First-principles data

- trigonal Ga2 Mg2 S3 Se2 (P-3m1, trigonal): r²SCAN+rVV10 (remark: or more) maximum eigenvalue of the hole effective-mass tensor 50 m0
- LiCoO2 (R3m), no spin: r²SCAN+U formation energy from the elements -1.65 eV atom⁻¹ [expt.: LiCoO2 (R-3m): formation enthalpy = -678.1 kJ/mol (powder, 298 K, high-temperature oxide melt drop solution calorimetry)]